DFT results

crystal  symmetry  system  observed  theory  remark  result
MoCr4Al  F-43m  +1.5% uniaxial strain along [110]  -  MS1  -  computed band-gap energy 0.00 eV
Al2Te3  I41md  +3.6% uniaxial strain along [110]  unstrained Al2Te3 (wurtzite, P63mc): optical gap 2.2 eV (300 K)  GLLB-SC  -  computed direct gap Eg,dir 3.097 eV
ScRhPtSn  I-4m2  +4.5% biaxial strain in the (110) plane  -  LAK  -  computed band-gap energy 0.00 eV
Ti₂Co₃NiAl₁₀  Amm2  -  -  r²SCAN  -  density of states within about 0.4 eV of the Fermi energy 0.416 states/eV per atom
Co4In3Ni3  P3m1  -  -  PET-OMat-S (machine-learned potential)  -  formation energy per atom 0.40 eV per atom
Fe₄GaGe₃  R3  -  -  GGA-PBEsol  -  a 6.487 angstrom; unit-cell edge length c 8.068 angstrom; density ρ 8.658 g/cm³; average nearest-neighbor distance 2.348 angstrom
Mg3Hg3Se4Te2  P3m1  -  -  r2SCANh  -  volume 29.8 A^3/atom
Hf2S3Se  Cm  -  -  evGW0@r2SCAN  -  computed band-gap energy 2.58 eV
Ruddlesden-Popper Sr₂SnO₄  I4/mmm  at 6 GPa  -  GGA-PBEsol  -  effective mass of electrons 0.36 m₀
Mo₂C  Pnma  -  -  optB86b-vdW  -  reflectance at 589 nm 56.41 %; n(589 nm) 3.814; k (589 nm) 3.439; n(193 nm) 1.863; k (193 nm) 2.519
HfSiC₂  P6₃mc  -  -  r²SCAN  doubtful  formation energy per atom -0.21 eV per atom
Cu₃SbTe₄  P-43m  -  -  GGA-PBEsol  -  density of states within about 0.2 eV of the Fermi energy 0.417 states/eV per atom
SnGe3Se4  R-3m  -  -  HSE06  doubtful: it includes the strain energy of another functional's geometry  formation energy per atom -0.19 eV per atom
AlSeCl  Pmmn  at 0.5 GPa  -  rev-vdW-DF2  -  volume 21.3 A^3/atom
ZrHf2TaSi4  Pmmm  -  -  PET-OMAD-S (machine-learned potential)  without LO-TO splitting  highest optical phonon frequency at Γ 367 1/cm
Co4Ag3  I4/mmm  -  -  GGA-PBEsol  -  volume 13.2 A^3/atom
TaNbCN  Cm  -  -  SevenNet-l3i5 (machine-learned potential)  -  polycrystalline shear modulus in the Voigt-Reuss-Hill approximation 105.1 GPa; polycrystalline Young's modulus (Hill) 281.4 GPa; ω_max(Γ) of the simulation cell 697.7 1/cm; energy difference ΔE with respect to the C2/m ordered configuration -3.025 meV atom⁻¹; Poisson's ratio (Voigt–Reuss–Hill average) 0.338; longitudinal acoustic velocity (polycrystalline average) 6.224 km s⁻¹
PdPtAgZn  I4/mmm  -  -  AM05  -  density of states within about 0.2 eV of the Fermi energy 0.348 states/eV per atom
Ag₃Hg  Pm-3m  -  -  LDA  -  volume 17.0 A^3/atom
Au5Ge  R32  -  -  GGA-PBEsol  -  min. optical phonon freq. at Γ (imag. as negative) 26.46 1/cm
Al₂Ga₄SbPAs₄  Cm  -  -  DD-RSH-CAM+SOC  -  computed band-gap energy 1.30 eV
Cr₂B  Fddd  +3.6% biaxial strain in the (001) plane  unstrained Cr2B (Fddd): band gap 0 eV (a metal, no gap)  HSE06  -  computed band-gap energy 0.00 eV
D019 Ti₃In  -  -  -  rSCAN  -  density of states within about 0.2 eV of the Fermi energy 0.881 states/eV per atom
HoSCl  Pmmn  at 8 GPa  -  HSE06+D3(BJ)  -  net magnetic moment μ 1.33 Bohr magnetons per atom